{"formula": "cubic Ag", "sg": "Im-3m, No. 229", "xc": "optB88-vdW", "theoretical band gap E_g [eV]": 0.00, "measured": "Ag (Fm-3m): band gap = 0 eV (a metal, no gap)"}
{"formula": "ScGa2AlO6", "sg": "R3", "xc": "SevenNet-l3i5 (machine-learned potential)", "remark": "without LO-TO splitting", "highest phonon wavenumber at q = 0 (without LO–TO splitting) [cm⁻¹]": 661}
{"formula": "orthorhombic Ba2BiTaO6", "sg": "Pmm2, No. 25", "xc": "PBE", "remark": "doubtful: it includes the strain energy of another functional's geometry", "formation energy from the elements [eV atom⁻¹]": -2.45}
{"formula": "trigonal Ag2CuSn", "sg": "P3m1, No. 156", "case": "at a pressure of 20 GPa", "xc": "r2SCAN", "volume change [%]": -14.33}
{"formula": "monoclinic NiI2", "sg": "C2/m, No. 12", "case": "uniaxial [100] strain of -1.6%", "xc": "rVV10", "cell parameter a [Å]": 6.780, "length of lattice vector b [Å]": 4.007, "c [Å]": 6.501, "density ρ [g/cc]": 5.877, "mean nearest-neighbour distance [Å]": 2.741, "minimum distance from I to its nearest neighbors [Å]": 2.741, "measured": "NiI2 (C2/m): a = 6.765, b = 3.919 Å (quoted from Kuindersma, on the paper's own axes); unstrained NiI2 (hexagonal, R-3m): density = 5.834 g/cm³"}
{"formula": "cubic La3YFe4O12", "sg": "Im-3m, No. 229", "xc": "PBEsol", "theoretical band gap E_g [eV]": 0.00}
{"formula": "ZrPt3Si3Ge", "sg": "Pm", "xc": "PET-OMAD-S (machine-learned potential)", "formation energy from the elements [eV atom⁻¹]": -0.63}
{"formula": "tetragonal ordered Mg0.5Hg0.5I2", "sg": "P-4m2, No. 115", "case": "+1.5% (001) biaxial strain", "xc": "HSE06@PBE", "theoretical band gap E_g [eV]": 2.65}
{"formula": "ordered Sn0.5Ge0.5Se", "case": "two-dimensional (2D) nanosheet, +2.4% in-plane biaxial strain", "xc": "HSE06", "theoretical band gap E_g [eV]": 1.79}
{"formula": "tetragonal TiO2", "sg": "P4_2/mnm, No. 136", "case": "fixed SnO2 cell", "xc": "PBEsol", "isotropic shear modulus μ (Hill approximation) [GPa]": 74.22, "Young's modulus (Voigt–Reuss–Hill average) [GPa]": 173.2, "elastic stiffness coefficient c11 [GPa]": 133.7, "elastic stiffness coefficient c12 [GPa]": 21.56, "elastic stiffness coefficient c13 [GPa]": 79.29, "measured": "unstrained TiO2 (P42/mnm): shear modulus = 111.6 GPa (Hill average of measured elastic constants); unstrained TiO2 (rutile, P42/mnm): Young's modulus = 283 GPa (ceramic), C11 = 269 GPa (298 K), C12 = 176 GPa (single crystal, 293 K), C13 = 149.6 GPa (single crystal, 298 K, adiabatic)"}
{"formula": "orthorhombic Al5B2P7", "sg": "Imm2, No. 44", "case": "(001) biaxial strain, ε_∥ = +3%, ε_⊥ = 0", "xc": "PBEsol", "hole effective mass (harmonic mean over directions) [m_e]": 0.295, "E_strain [meV/atom]": 20.70, "average in-plane stress (tensile positive) [GPa]": 5.954}
{"formula": "orthorhombic HfSnSe4", "sg": "Imma, No. 74", "xc": "SCAN", "density of states within about 0.4 eV of the Fermi energy [states/eV per atom]": 0.214}
{"formula": "monoclinic ordered Ga2.5Al0.5NP2", "sg": "Cm, No. 8", "xc": "MACE-MPA-0 (machine-learned potential)", "formation energy from the elements [eV atom⁻¹]": -0.34}
{"formula": "hexagonal TaMn6Al3As3", "sg": "P-6m2, No. 187", "xc": "PBEsol", "mean atomic volume [Å^3/atom]": 13.5}
{"formula": "orthorhombic HfSnO4", "sg": "Cmmm, No. 65", "case": "shear strain of +4.5% between the [010] and [001] directions", "xc": "PBEsol", "E_strain [meV/atom]": 7.183, "shear stress component [GPa]": 4.150}
{"formula": "Mo2ReS5Se", "case": "two-dimensional (2D) nanosheet, uniaxial ε = +1% along the shortest lattice translation", "xc": "PBEsol", "in-plane lateral strain [%]": -0.219}
{"formula": "rhombohedral LiYS2", "sg": "R-3m, No. 166", "xc": "PBEsol", "elastic stiffness coefficient c33 [GPa]": 77.51, "elastic stiffness coefficient c44 [GPa]": 24.46, "ν_H": 0.242, "longitudinal acoustic velocity (polycrystalline average) [km/s]": 5.327, "transverse acoustic velocity v_T in polycrystalline form [km/s]": 3.107, "Debye temperature derived from elastic moduli [K]": 380.5}
{"formula": "Ta2B", "sg": "I4/mcm", "xc": "PBEsol", "mean atomic volume [Å^3/atom]": 13.4, "measured": "volume = 13.56 Å³/atom (diffraction)"}
{"formula": "monoclinic ordered Ta0.75Nb0.25NO", "sg": "Cm, No. 8", "case": "(100) biaxial strain, ε_∥ = -3%, ε_⊥ = 0", "xc": "r2SCAN", "remark": "doubtful", "E_strain [meV/atom]": 45.07}
{"formula": "orthorhombic CSiO4", "sg": "F222, No. 22", "xc": "PBE", "density ρ [g/cc]": 2.683, "mean nearest-neighbour distance [Å]": 1.458, "cell parameter a [Å]": 4.255, "length of lattice vector b [Å]": 8.804, "c [Å]": 13.76, "average nearest-neighbor distance at the 4-coordinate C site [Å]": 1.400}
{"formula": "trigonal Cd2AsBr", "sg": "P3m1, No. 156", "xc": "MACE-MPA-0+D3(BJ) (machine-learned potential)", "mean atomic volume [Å^3/atom]": 31.2}
{"formula": "orthorhombic ordered Hf0.5Ti0.5S2", "sg": "Pmmn, No. 59", "case": "fixed HfZrS4 cell", "xc": "PBEsol", "theoretical band gap E_g [eV]": 0.18}
{"formula": "hexagonal LaTe2", "sg": "P6_3/mmc, No. 194", "xc": "r2SCAN+D3(BJ)", "formation energy from the elements [eV atom⁻¹]": -1.24}
{"formula": "rhombohedral AgAu3O2", "sg": "R-3m, No. 166", "xc": "GW (G₀W₀@PBE)", "theoretical band gap E_g [eV]": 1.57}